DFT results

Crystal & Symmetry & System & Functional & Remark & Result & measured \\
\hline
Ir1 O4 Sr2 & I4/mmm, No. 139 & - & r²SCAN & - & density of states within about 0.2 eV of the Fermi level 0.501 states/eV per atom & - \\
Ni3 Ru1 Si4 & Pm, No. 6 & - & GGA-PBE & - & density of states within about 0.2 eV of the Fermi level 0.230 states/eV per atom & - \\
NbWO4 & Cmmm & -0.8% biaxial strain in the (001) plane & GGA-PBE & doubtful: the average over energy may be far from the value at the Fermi level itself, and can even change the other way & density of states within about 0.2 eV of the Fermi level 0.503 states/eV per atom & - \\
Ag2 Cd1 Tl1 & Pmm2, No. 25 & -3% uniaxial strain along [100] & r²SCAN & - & density of states within about 0.2 eV of the Fermi level 0.304 states/eV per atom & - \\
rock-salt HgTe & - & - & r²SCAN & - & density of states within about 0.2 eV of the Fermi level 0.589 states/eV per atom; mean Fermi velocity 7.255 10⁵ m/s & - \\
Al1 Ir1 Ti1 & P3m1, No. 156 & - & revTPSS & - & density of states within about 0.2 eV of the Fermi level 1.033 states/eV per atom; mean Fermi velocity 2.577 10⁵ m/s & - \\
B3 N4 Sb1 & Pmm2, No. 25 & - & GGA-PBEsol & - & density of states within about 0.2 eV of the Fermi level 0.214 states/eV per atom & - \\
inverse Heusler Fe₂NiSi & - & - & GGA-PBEsol & - & density of states within about 0.2 eV of the Fermi level 0.992 states/eV per atom; mean Fermi velocity 2.784 10⁵ m/s; spin polarisation near the Fermi level -49.99 %; largest spin moment on one atom 2.475 μB & - \\
infinite-layer CaFeO₂ & P4/mmm, No. 123 & - & GGA-PBE & - & density of states within about 0.2 eV of the Fermi level 0.457 states/eV per atom; mean Fermi velocity 3.758 10⁵ m/s; spin polarisation near the Fermi level -56.57 %; largest spin moment on one atom 2.514 μB & - \\
rock-salt YS & - & - & LDA & - & density of states within about 0.2 eV of the Fermi level 0.415 states/eV per atom; mean Fermi velocity 9.549 10⁵ m/s; shear modulus (Hill average) 51.92 GPa; Young's modulus (Hill average) 135.2 GPa; elastic constant C11 286.0 GPa; elastic constant C12 28.09 GPa & shear modulus = 48.9 GPa (from the elastic constants, on a single crystal), Young's modulus = 125.5 GPa (single crystal, isotropic average of ultrasonic single-crystal elastic constants), C11 = 250 GPa, C12 = 20 GPa \\
Pt1 S2 Se2 V1 & Pm, No. 6 & - & GGA-PBE & doubtful & density of states within about 0.2 eV of the Fermi level 0.230 states/eV per atom; spin polarisation near the Fermi level 58.59 % & - \\
Ag1 Al1 Cu1 & P3m1, No. 156 & at 9 GPa & LAK & - & density of states within about 0.2 eV of the Fermi level 0.283 states/eV per atom; mean Fermi velocity 9.651 10⁵ m/s & - \\